formula  space group  system  method  remark  result  measured
LuSiGeNbO₈  I-4m2, no. 119  -  MACE-MPA-0 (machine-learned potential)  -  elastic stiffness constant C44 80.15 GPa; Poisson's ratio (Voigt–Reuss–Hill average) 0.323; isotropic aggregate VP 7.224 km s⁻¹; polycrystalline transverse sound velocity 3.696 km s⁻¹; Debye temperature from elastic constants 544.5 K  -
4H-germanium  -  biaxial ε∥ = +3%, (10-10) plane  GGA-PBEsol  -  E_strain 18.75 meV atom⁻¹; mean in-plane stress σ∥ (positive = tensile) 3.947 GPa  -
LiAgSe  P4/nmm, no. 129  +2% (001) biaxial strain, out-of-plane dimension fixed  GGA-PBE  -  E_strain 4.452 meV atom⁻¹; mean in-plane stress σ∥ (positive = tensile) 1.845 GPa  -
BaFeF₄  Cmc2₁, no. 36  ferromagnetic (001) planes stacked antiferromagnetically  GGA-PBE  -  ρ_calc 4.674 g cm⁻³; avg. NN distance rNN 2.151 Å  BaFeF4 (Cmc21): density 4.74 g/cm³
InGaAlN₃  Cm, no. 8  -  GGA-PBEsol  -  calculated bandgap 1.16 eV  -
K₂CuBiBr₆  Fm-3m, no. 225  -  MACE-MPA-0+D3(BJ) (machine-learned potential)  -  mean atomic volume 32.4 Å³/atom  -
LiMnF₃  R-3c, no. 167  -  HSE  not the ground state  net magnetization 1.00 μB per atom  -
BiP₃Se₂Te₄  Imm2, no. 44  -  GGA-PBEsol  -  mean atomic volume 24.3 Å³/atom  -
PtNi2GeSi2  Pm  -  AM05  doubtful: it includes the strain energy of another functional's geometry  formation energy from the elements -0.47 eV per atom  -
Ge₂STe  Pm, no. 6  -  GGA-PBEsol  -  cell parameter a 4.175 Å; unit-cell edge length b 3.963 Å; lattice parameter c 5.818 Å; ρ_calc 5.271 g cm⁻³; avg. NN distance rNN 2.565 Å; β (conventional cell) 93.64 degrees  -
CsPbBr3  Amm2  -  PET-MAD-S 1.6 (machine-learned potential)  -  total-energy difference E − E_I4/mcm 1.08 meV atom⁻¹  -
NbSSe  P3m1, no. 156  -  PBE+D3(BJ)  -  formation energy from the elements -1.00 eV per atom  -
Zr₂CAl MAX phase  -  -  r²SCAN  -  density of states within about 0.2 eV of the Fermi energy 0.303 states/eV per atom  -
GaAlBN₃  Cm, no. 8  under 4 GPa  r²SCAN+D3(BJ)  -  effective mass of electrons 0.61 m₀  -
CuSrLaTeO₆  F-43m, no. 216  -  GGA-PBE  without LO-TO splitting  top zone-centre optical mode 542 cm^-1  -
lithium aluminum nitride  I4₁/amd, no. 141  -  GGA-PBEsol  -  mean atomic volume 10.3 Å³/atom  Li3AlN2 (Ia-3): volume 8.87 Å³/atom (diffraction)